With MACE-MPA-0 (machine-learned potential), we obtain for Sc3In2N5 [C2/m] a mean atomic volume of 12.0 Å^3/atom.

Calculations on a sheet of Bi2Te3 [R-3m] (1 layer) with PBE+D3(BJ) yield a cleaving energy of 0.47 J/m2.

With PBEsol, we obtain for Al2NiCo [P21] a DOS near E_F (about ±0.2 eV) of 0.764 states/eV per atom.

Calculations on a two-dimensional structure of ZrS2 with PBEsol yield an electron affinity (EA) of 5.34 eV.

In the lab, Ba2BiSb2 (Immm) shows a volume of 36.55 Å³/atom (293 K, diffraction). With MACE-MPA-0 (machine-learned potential), we obtain for Ba2BiSb2 [Immm] a mean atomic volume of 37.4 Å^3/atom.

With r2SCAN, we obtain for Al3Cu2(10-11) [P-3m1] (8.8 Å thick) a DOS near E_F (about ±0.2 eV) of 0.370 states/eV per atom.

Calculations on FeLiP(1 0 0) [P4/nmm] (9.1 Å thick) with WC (remark: doubtful) yield a DOS near E_F (about ±0.2 eV) of 0.652 states/eV per atom.

With PBEsol, we obtain for AgAuI2(11-20) [R3m] (6.8 Å thick) (remark: doubtful: the cells may differ in a second way, such as a distortion that only some of them made, so their differences needn't come from the stated change) an ionization energy of 5.59 eV.

Calculations on a Sb-on-Si substitution (next to 4 Si and 4 Ti) in ordered Zr0.25Ti0.75Si2 [Amm2] (1 in every 24 substituted) with PBEsol yield an energy of substitution of 1.45 eV.

Calculations on a neutral Sb-on-Ga antisite defect (site 3 of 3) in Al2Ga3AsSb4 [Cm] (cell size N_atoms = 30) with r2SCAN yield a DOS near E_F (about ±0.4 eV) of 0.151 states/eV per atom.

Calculations on a two-dimensional structure of SnZrS4 [P2/m] (number of layers: 2) with PBE+D3(BJ) yield an electron affinity (EA) of 6.33 eV.

Calculations on ordered Mg0.5Zn0.5Cl2 [P2/m] with PET-MAD-S 1.6+D3(BJ) (machine-learned potential) (remark: without LO-TO splitting) yield an ω_max(Γ) of 334 cm⁻¹.

With SCAN, we obtain for MoTa2(0 0 1) [Fmmm] (13.6 Å thick) (remark: doubtful: it includes the strain energy of another functional's geometry) a γ_surf of 2.61 J/m2.

Calculations on Zn2Cd2SSe3 [Pm] with PBEsol yield an average bond length from Zn to its 4 closest atoms of 2.456 Å.

Calculations on hcp Pd with PW91 yield a DOS near E_F (about ±0.2 eV) of 2.291 states/eV per atom and a Fermi velocity averaged over the Fermi surface of 2.314 10⁵ m/s.

With PET-OMat-S (machine-learned potential), we obtain for GaInAlTe2S2 [Pm] a mean atomic volume of 28.2 Å^3/atom.

With PBEsol, we obtain for the (010) surface of Bi2Sb2STe5 [Cm] (4.3 Å film) a ⟨d_NN⟩ of 2.706 Å, a distance between the top and bottom atomic planes of the slab of 3.968 Å and a minimum distance between any two atoms of 2.436 Å.

Calculations on a Hf-on-Nb substitution in NbTaC [P3m1] (11.1% Hf doping) with PBE yield an a of 3.134 Å, a lattice parameter c of 4.992 Å, a mean dopant-site bond length (CN = 3) of 2.256 Å and a relative change in mean atomic volume of 0.622 %.

With PBEsol, we obtain for HfZrSe4 [R-3m] an E_f of -1.06 eV per atom.

In experiments on Ti (P63/mmc), the mean surface energy is 1.7 J/m². With PET-OMAD-S (machine-learned potential), we obtain for hexagonal close-packed Ti(0001) (4.6 Å thick) a γ_surf of 1.77 J/m2.

With PBEsol, we obtain for Rh3W(0001) [P63/mmc] (6.5 Å thick) a calculated band gap E_g of 0.00 eV.

Calculations on ordered PtSi0.5Ge0.5(0 1 0) [Pmc21] (18.3 Å thick) with PBE yield a ⟨d_NN⟩ of 2.430 Å, a distance between the top and bottom atomic planes of the slab of 16.80 Å and a minimum distance between any two atoms of 2.342 Å.

As measured, SiO2 (C2221) has a = 5.034, b = 8.755, c = 8.212 Å (diffraction, on the paper's own axes) and a density of 2.26 g/cm³ (α-tridymite, natural mineral). Calculations on orthorhombic tridymite (SiO2) [C2221] with PBEsol yield an a of 4.978 Å, a unit-cell edge length b of 8.838 Å, a lattice parameter c of 8.289 Å, a D_calc of 2.189 g cm⁻³, a ⟨d_NN⟩ of 1.611 Å and a minimum distance between any two atoms of 1.606 Å.

With PBEsol, we obtain for AlIn2As3(0 1 0) [Imm2] (18.9 Å thick) a calculated direct band gap of 0.744 eV.

With PBE, we obtain for orthorhombic ZnSiN2(0 1 0) [Pna21] (15.8 Å thick) an ionization energy of 6.07 eV.

With PBEsol, we obtain for the (11-20) surface of CdZnSeTe [P3m1] (8.7 Å film) an ionization energy of 5.52 eV.

Calculations on a neutral Si vacancy (site 3 of 5) in GeSi9 [Imm2] (30-atom cell) with PBEsol yield an average outward relaxation of the first-neighbor shell around the defect of -0.464 Å and a max. displacement of host atoms of 1.143 Å.

With PET-OMat-S (machine-learned potential), we obtain for TaMoN2 [P63/mmc] a mean atomic volume of 10.5 Å^3/atom.

With PBE0@PBE, we obtain for NbAlMg2O6 [R3] a calculated largest E_g near the Fermi energy of 6.739 eV and a calculated E_LUMO − E_HOMO of 6.739 eV.

With SCAN, we obtain for NbTaAsP(0 1 0) [Pc] (14.3 Å thick) (remark: doubtful: it includes the strain energy of another functional's geometry) a γ_surf of 2.09 J/m2.

As measured, CaAgAs (P-62m) has a volume of 21.32 Å³/atom (diffraction). Calculations on CaAgAs [P-62m] with SevenNet-0 (machine-learned potential) yield a mean atomic volume of 21.9 Å^3/atom.

Calculations on FeMnTe2 [P-3m1] with PBEsol yield a net spin moment of 1.19 μB/atom.